Calculated properties

When tetragonal TiRh is calculated with vdW-DF2, the site-resolved spin magnetic moment of Ti is 0.00 Bohr magnetons.
When barium magnesium fluoride (BaMgF4) [Cmc21] is calculated with B3LYP, the atomic volume is 15.1 Å³/atom. In the lab, it shows a volume of 14.47 Å³/atom (150 K, diffraction).
When Cu3SbSe4 [I-42m] is calculated with vdW-DF2, the atomic volume is 26.0 Å³/atom. Measurements on it find a volume of 22.59 Å³/atom (diffraction).
When rhombohedral bismuth ferrite is calculated with r2SCAN+D3, the bulk modulus is 118 GPa. In experiments on it, the bulk modulus is 100 GPa (powder, synchrotron XRD in a diamond anvil cell at room temperature).
We ran LAK on KInSe2 [C2/c] and found that its unit-cell parameter a is 11.664 angstrom, its cell length b is 11.679 angstrom, its c is 15.602 angstrom and its β is 99.77 °.
We ran HSE06 on α-BaZn2As2 and found that its enthalpy of formation is -0.81 eV atom⁻¹.
When alpha-titanium silicon carbide is calculated with r2SCAN, the atomic volume is 12.0 Å³/atom. In the lab, it shows a volume of 11.96 Å³/atom (diffraction).
When orthorhombic yttrium fluoride [Pnma] is calculated with rVV10, the enthalpy of formation is -4.33 eV atom⁻¹. When it is measured, the formation enthalpy is -1770.8 kJ/mol.
We ran r2SCAN+rVV10 on cubic cesium sodium iron chloride (remark: the highest polar mode's) and found that its TO(Γ) frequency is 255 cm⁻¹.
We ran r2SCAN-L on B2 iron monoaluminide and found that its atomic volume is 12.1 Å³/atom. Experiment gives FeAl (Pm-3m) a volume of 12.32 Å³/atom (diffraction).
We ran r2SCAN on CdCl2-type nickel(II) iodide and found that its enthalpy of formation is -0.35 eV atom⁻¹. In experiments on NiI2 (R-3m), the formation enthalpy is -22.4 kcal/mol, or -0.324 eV/atom (298 K).
When NaCl-type strontium sulfide is calculated with PBE+D3, the TO(Γ) frequency is 187 cm⁻¹. As measured, it has a zone-centre TO phonon of 185 cm⁻¹.
When ilmenite-type nickel(II) titanate is calculated with r2SCAN+D4 (remark: the highest polar mode's), the TO(Γ) frequency is 680 cm⁻¹.
We ran vdW-DF-cx on wakefieldite-(Nd) (neodymium vanadate) (remark: 4f levels left out) and found that its computed electronic band gap is 2.96 eV. As measured, it has an optical gap of 3.72 eV (zircon, single crystal, 298 K, UV-vis absorption).
We ran PBE+U on monoclinic lead chromate and found that its enthalpy of formation is -1.76 eV atom⁻¹. When it is measured, the formation enthalpy is -930.9 kJ/mol (298.15 K).
When chalcopyrite lithium gallium telluride (based on the r²SCAN-rVV10 crystal structure) is calculated with G0W0@r2SCAN, the computed minimum direct band gap is 3.04 eV. Experiment gives it a band gap of 2.31 eV (chalcopyrite).
We ran r2SCAN+rVV10 on hexagonal close-packed zinc and found that its E_coh is 1.68 eV atom⁻¹. Experiment gives it a cohesive energy of 131 kJ/mol (heat of atomization).
When BeAl2O4 [Pnma] (on the r2SCAN structure) is calculated with r2SCAN0, the computed electronic band gap is 9.67 eV. In experiments on it, the band gap is 9.0 eV (chrysoberyl, single crystal).
When Pt2B [P63/mmc] (on the r2SCAN structure) is calculated with RPA, the E_coh is 5.74 eV atom⁻¹.
When L21 Ni2HfGa is calculated with r2SCAN-L, the enthalpy of formation is -0.51 eV atom⁻¹.
We ran r2SCAN+D3 on rutile osmium dioxide and found that its unit-cell parameter a is 4.457 angstrom and its c is 3.190 angstrom. In the lab, it shows a = 4.51, c = 3.19 Å (tetragonal).
We ran DD-r2SCANH with spin-orbit coupling on niobium pentaiodide (NbI5) [P-1] (based on the r²SCAN-rVV10 crystal structure) and found that its computed electronic band gap is 1.15 eV. Measurements on NbI5 (phase not stated) find a band gap of 1.0 eV.
When NaCl-type potassium iodide is calculated with r2SCAN, the unit-cell parameter a is 7.093 angstrom. As measured, it has a = 7.05 Å (298 K).
When lead hafnate (PbHfO3) [Pbam] is calculated with r2SCAN+D3, the high-frequency dielectric constant is 5.57.
We ran BEEF-vdW on B2 ScAg [Pm-3m] and found that its atomic volume is 20.7 Å³/atom. Experimentally, ScAg (Pm-3m) has a volume of 19.86 Å³/atom (diffraction).
When manganese phosphorus triselenide (MnPSe3) [R-3] is calculated with HSE06+D3 (remark: D3 may have made this false), the atomic volume is 22.2 Å³/atom.
When manganese bismuth telluride (Bi2MnTe4) [R-3m] is calculated with RPBE (remark: it relaxed far from the starting structure), the site-resolved spin magnetic moment of Mn is 4.35 Bohr magnetons. In the lab, it shows an ordered moment of 4.04 μB (for Mn, 10 K, neutron powder diffraction).
When pyrite-type rhodium diselenide is calculated with r2SCAN, the E_coh is 3.95 eV atom⁻¹.
We ran vdW-DF-cx on WAl4 [Cm] and found that its unit-cell parameter a is 5.256 angstrom, its cell length b is 17.729 angstrom, its c is 5.217 angstrom and its β is 100.00 °.
When Co2FeGa [Fm-3m] is calculated with HSEsol, the atomic volume is 11.3 Å³/atom. When it is measured, the volume is 11.80 Å³/atom (diffraction).
We ran optB86b-vdW on paraelectric SbSI [Pnma] and found that its bulk modulus is 21 GPa.
When CsYHgSe3 [Cmcm] is calculated with HSE06, corrected for spin-orbit coupling, the computed electronic band gap is 2.23 eV. When it is measured, the band gap is 2.54 eV (single crystal, (001) face, single-crystal optical absorption).